[DFT (PBEsol)] Ba3BrCl5 (space group Amm2): mean electron effective mass = 0.61 m_e
[DFT (LDA)] NbAs (space group I41md): volume = 16.9 Å³/atom; vs experiment: volume = 17.39 Å³/atom (diffraction)
[MS-PBEl] rhombohedral sodium azide: calculated band gap = 4.45 eV
[hybrid DFT (HSE06)] Sc2Co3Ga (space group R-3m): volume = 13.9 Å³/atom
[DFT (PBEsol)] orthorhombic GaCoS (space group Pmn2_1): volume = 13.8 Å³/atom
[HSE06+D3(BJ)] hexagonal Al3InSe4 (space group P6_3mc), under 4.5 GPa: calculated smallest direct gap = 2.738 eV
[DFT (r2SCAN)] hexagonal Pt3ZrSi2 (space group P6/mmm): formation energy = -0.64 eV/atom
[DFT (PBEsol)] tetragonal Zn2RuZr3 (space group P4/mmm): volume = 17.5 Å³/atom